SOGGA11 gives La7Zr in Fm-3m a density of states within about 0.4 eV of the Fermi level of 1.582 states/eV per atom.
r²SCAN predicts that the In_Mg defect in Sr-Ca-Mg compound SrCa3Mg in Pm-3m (1 in every 6 substituted) has a mean distance from the doped site to its 8 nearest neighbours of 3.437 Å and a change in volume per atom of -1.572 %.
r²SCAN gives the Pt_Au^{0} defect (site 2 of 3) in Pt-Au-Cu compound PtAu2Cu3 in C2/m (36-atom supercell) a density of states within about 0.4 eV of the Fermi level of 0.296 states/eV per atom.
r²SCAN gives the V_Co^{0} defect in Ru-Co-Ni-Al compound Ru2CoNiAl4 in P4/mmm (32 atoms per supercell, pure elements as reference) a formation energy of 2.0 eV.
mBEEF predicts that ordered Rb0.5K0.5Mg3CdP3 in Fmm2 has an energy of mixing from KMg3CdP3 and RbMg3CdP3 in the Pmm2 structure of 0.666 meV/atom.
r2SCAN+SOC predicts that the Ag-Sn compound Ag2Sn in P-62m has a density of states within about 0.4 eV of the Fermi level of 0.297 states/eV per atom.
MS-B86bl gives the (10-10) face of Hf-Rh-Au-Al compound Hf3RhAu2Al3 in P-62m (17.3 Å thick layer) a density of states within about 0.2 eV of the Fermi level of 0.485 states/eV per atom.
MACE-MPA-0 (machine-learned potential) predicts that the copper cadmium aluminum selenide CuCd2AlSe4 in I-4 has an elastic constant C44 of 25.81 GPa, a highest zone-centre vibration of the computed cell of 321.8 cm⁻¹, a Poisson's ratio (Hill average) of 0.345, a longitudinal speed of sound in a polycrystal of 3.781 km/s, a transverse speed of sound in a polycrystal of 1.839 km/s and an elastic Debye temperature of 207.9 K.
PBEsol gives the Sc-Au-Cu compound Sc3Au2Cu in P-3m1 a formation energy of -0.6 eV per atom.
SOGGA predicts that the (110) face of Pt-Cu-Al compound PtCu2Al in F-43m (4.2 Å thick layer) (remark: doubtful) has a density of states within about 0.2 eV of the Fermi level of 0.403 states/eV per atom.
r²SCAN gives the V_Br^{0} defect (4-fold site) in potassium bromide KBr3 in R-3m (bromine-rich, 32 atoms/cell) a formation energy of 1.3 eV.
r2SCAN+rVV10 predicts that D019 Ni3In has a density of states within about 0.4 eV of the Fermi level of 0.840 states/eV per atom, a spin polarisation near the Fermi level of -42.46 % and a largest spin moment on one atom of 0.302 μB.
PBEsol gives the (100) face of ScSeS in P-1 (11.2 Å thick layer) a theoretical smallest direct gap of 0.452 eV.
r²SCAN gives BaPbRhGe2 in Fmm2 a density of states within about 0.4 eV of the Fermi level of 0.415 states/eV per atom, a shear modulus (Hill average) of 34.28 GPa, a Young's modulus (Hill average) of 89.33 GPa, a Poisson's ratio (Hill average) of 0.303, a longitudinal speed of sound in a polycrystal of 3.829 km/s and a transverse speed of sound in a polycrystal of 2.036 km/s.
PBEsol gives the Co-Ir-In compound Co3IrIn8 in P422 a density of 9.591 g/cm³, a mean distance to the nearest neighbour of 2.658 Å, a lattice constant a of 6.289 Å, a lattice constant c of 5.636 Å, a mean distance from Ir to its 10 nearest neighbours of 2.745 Å and a mean distance from Co to its 10 nearest neighbours of 2.701 Å.
rMS-RPBEl predicts that the Si_Al defect (site 1 of 3) in h-TiAl2 (1 in every 24 substituted) (remark: doubtful: it includes the strain energy of another functional's geometry) has a substitution energy of 0.0 eV.
HSE06 predicts that the strontium ruthenium cobalt germanide Sr2RuCo3Ge4 in C222 has a density of states within about 0.4 eV of the Fermi level of 0.257 states/eV per atom.
r²SCAN predicts that Sc2GeTe4 in P-1 has a formation energy of -1.0 eV per atom.
HISS gives the (11-20) face of Cd3STe2 in P3m1 (4.4 Å thick layer) a theoretical smallest direct gap of 3.168 eV.
PET-OMAD-S (machine-learned potential) gives AgTaSe2S in Cmc2_1 a transverse speed of sound in a polycrystal of 1.880 km/s and an elastic Debye temperature of 233.4 K.
Stillinger-Weber (force field) gives the zinc cadmium mercury sulfide Zn3CdHg2S6 in P1 a bulk modulus of 70 GPa.
HSE06 predicts that Bi2OS2 in Ibam has a theoretical widest gap near the Fermi level of 2.206 eV and a theoretical gap between filled and empty levels of 2.206 eV. Experimentally, Bi2OS2 (tetragonal layered, CeOBiS2 type, P4/nmm) has a band gap of 0.99 eV (powder, diffuse reflectance).
r2SCAN+rVV10 gives the Nb_W defect in ordered W0.5Mo0.5SSe in Pmn2_1 (1 in every 4 substituted) a substitution energy of -0.9 eV.
r2SCAN+SOC predicts that the (101) face of Hf-Ru-Zn compound Hf5Ru4Zn in P4/mmm (12.6 Å thick layer) has a work function of 3.8 eV.
r²SCAN predicts that the (100) face of MgSO4 in I-4 (5.2 Å thick layer) has an ionization potential of 8.6 eV.
r²SCAN gives the Pt-Ag compound Pt8Ag in P-31m a density of states within about 0.2 eV of the Fermi level of 1.373 states/eV per atom.
r²SCAN gives the Ar_i^{0} defect in titanium aluminum antimonide Ti10Al3Sb3 in P-62m (32-atom supercell) a density of states within about 0.4 eV of the Fermi level of 0.705 states/eV per atom.
HSE06 predicts that the N_i^{0} defect in Pt-Ag compound Pt3Ag4 in R3 (silver-rich, 28 atoms/cell) (remark: doubtful: it includes the strain energy of another functional's geometry) has a formation energy of 2.5 eV.
PBEsol gives the In_Ga^{0} defect (site 2 of 3) in ordered In0.5Ga0.375Al0.125Sb in Pm (32 atoms per supercell, pure elements as reference) a formation energy of 0.1 eV.
optB88-vdW predicts that the Ge_P defect in LaPS in Pnma (1 in every 8 substituted) (remark: doubtful) has a net spin moment of the cell of 0.433 μB and a largest spin moment on one atom of 0.082 μB.
BEEF-vdW predicts that the He_i^{0} defect in Ta-Nb-Mo compound Ta4NbMo3 in Pmmm (32 atoms per supercell, pure elements as reference) (remark: doubtful: it includes the strain energy of another functional's geometry) has a formation energy of 4.2 eV.
PBEsol gives the (010) face of scandium lead bismuth oxide ScPb2BiO6 in P2_1/c (8.8 Å thick layer) a surface energy of 0.9 J/m².